formula	space group	functional	result	measured
3R-MoSe2	-	r2SCAN+rVV10	rate of change of the band gap with pressure -95.6 meV/GPa; computed bandgap volume deformation potential αV 3.55 eV; computed volume deformation potential of the minimum direct band gap -0.89 eV; incompressibility K 37.1 GPa	MoSe2 (2H, P63/mmc): bulk modulus = 45.7 GPa (high-pressure X-ray diffraction)
Y3SiO	Pnma	r2SCAN	number of electrons in occupied 4d states per Y atom 1.9; occupied Y 4d band center relative to the Fermi level -2.29 eV; number of electrons in occupied 3p states per Si atom 3.2; occupied Si 3p band center relative to the Fermi level -2.36 eV; number of electrons in occupied 2p states per O atom 4.9; occupied O 2p band center relative to the Fermi level -5.60 eV	-